Calculated properties

ordered LaSe0.75S0.25 (No. 221)
functional: DFT (PBEsol)
frequency of the lowest Γ-point optical mode (negative values denote imaginary frequencies): 68.52 cm-1
EPC constant λ: 0.380
electron MFP at room temperature: 7.255 nm

foordite SnNb2O6, -1.5% biaxial strain in the (001) plane
functional: DD-PBE0
theoretical smallest valence-to-conduction band gap at the same k-point: 2.726 eV

Pb3 S4 Sn1 (No. 12), +0.75% biaxial strain in the (001) plane
functional: DFT (PBEsol)
remark: without LO-TO splitting
top zone-centre optical mode: 230 cm-1

F2 O6 P2 Te1 (No. 147), +1% biaxial strain in the (0001) plane
functional: mTASK
theoretical smallest valence-to-conduction band gap at the same k-point: 5.100 eV

Au1 Sb1 Sr1 (No. 194)
functional: N12
frequency of the lowest Γ-point optical mode (negative values denote imaginary frequencies): 15.54 cm-1

ordered In0.5Ga0.125Al0.375As (No. 115)
functional: TASK
harmonic mean of the directional hole effective masses: 0.200 m_e

orthorhombic LaScO3 (Pnma), +2.4% uniaxial strain along [010], other dimensions held
functional: DD-RSH-CAM
theoretical smallest valence-to-conduction band gap at the same k-point: 7.331 eV
experiment: unstrained LaScO3 (Pnma): band gap 6.0 eV (onset of optical conductivity)

Ge1 Hf2 (No. 140), -1% uniaxial strain along [110]
functional: r2SCAN meta-GGA
cell parameter a: 6.584 Å
lattice parameter c: 5.286 Å
crystallographic density Dx: 12.45 g/cm3
⟨dNN⟩: 2.760 Å
shortest Hf nearest-neighbour distance: 2.810 Å
largest Hf–ligand distance in the first coordination shell: 3.545 Å
experiment: unstrained Ge1 Hf2 (CuAl2 type, I4/mcm): a = 6.58, c = 5.37 Å

ordered SnW0.5Mo0.5Se4 (No. 156)
functional: r²SCAN+rVV10
frequency of the lowest Γ-point optical mode (negative values denote imaginary frequencies): -28.72 cm-1

ordered SnSe0.5S1.5 (No. 166), +2.4% biaxial strain in the (0001) plane, other dimensions held
functional: r2SCAN meta-GGA
remark: without LO-TO splitting
top zone-centre optical mode: 303 cm-1

Ba2PdPtH8 (C2/m)
functional: HSE12+SOC
me*: 0.36 m_e

tetragonal PbTiO3 (No. 99)
functional: DFT-LDA
theoretical smallest valence-to-conduction band gap at the same k-point: 2.867 eV

ordered In0.25Al0.75P0.25As0.75 (No. 25), at 8 GPa
functional: HSE06 hybrid DFT
theoretical E_gap: 1.78 eV

FePt2Ni (P4/mmm), +1% biaxial strain in the (001) plane
functional: r²SCAN+SOC
density of states N(E) averaged over approximately EF ± 0.2 eV: 0.612 states/eV per atom
maximum local spin moment: 3.441 μB
max. abs. orbital moment on a single atom: 0.074 μB

BiSAt (P21/m)
functional: DFT-LDA
me*: 0.21 m_e

Pd6 Ta1 W1 (No. 65)
functional: MS2
density of states N(E) averaged over approximately EF ± 0.4 eV: 0.496 states/eV per atom